Calculated properties

crystal; space group; functional; ΔEf [eV per atom]; experimental value
Os7ReTh2B8; P1, No. 1; DFT (r2SCAN); -0.47; -
Au4Ag12Te7Se; R32, No. 155; DFT (r2SCAN); -0.11; -
Co6V5Sc2Sb7; I-4m2, No. 119; DFT-PBEsol; -0.39; -
BeMgSiC2; P3m1, No. 156; DFT (r2SCAN); -0.15; -
BaSnSb2S6; P-31c; DFT (r2SCAN); -0.81; -
h-MgO; P63/mmc, No. 194; r2SCAN+rVV10; -2.95; MgO (Fm-3m): formation enthalpy -600 kJ/mol (powder, tabulated experimental enthalpy)
Ti2ZrSi; P42/n, No. 86; DFT (r2SCAN); -0.52; -
MgFe8Ga2TiO16; I-42d; r2SCAN+U; -1.98; -
W3C2; Amm2, No. 38; DFT (r2SCAN); -0.08; -
Bi3GaSe6; P21/m; r2SCAN+rVV10; -0.44; -
CuTaLaSi; C2/m, No. 12; DFT (r2SCAN); -0.44; -
CuFeAsI; P21/c, No. 14; r2SCAN+rVV10; -0.11; -
CaSr2H6; Pnma, No. 62; DFT (r2SCAN); -0.66; -
WV8Ge; I41/a, No. 88; DFT (r2SCAN); -0.12; -
BaMnSc2S5; Pbam; DFT (r2SCAN); -2.02; -
SnBi2CaO8; P2, No. 3; DFT (r2SCAN); -1.54; -
HgMg2O3; P-3m1, No. 164; r2SCAN+rVV10; -1.97; -
V2Ta2TiC4As; P63/mmc, No. 194; DFT-PBEsol; -0.74; -
CuIrTi6; P-4m2, No. 115; DFT (r2SCAN); -0.33; -
Co2WNb; P-3, No. 147; DFT (r2SCAN); 0.01; -
Hf2Ti3N4; P-3m1; DFT (r2SCAN); -1.73; -
Nb11Cr2O8; I4/mmm, No. 139; DFT-PBEsol; -1.53; -
Y2Ba3P4; C2/c, No. 15; DFT (r2SCAN); -1.47; -
Zn2Co3Mg; P3m1, No. 156; DFT (r2SCAN); -0.05; -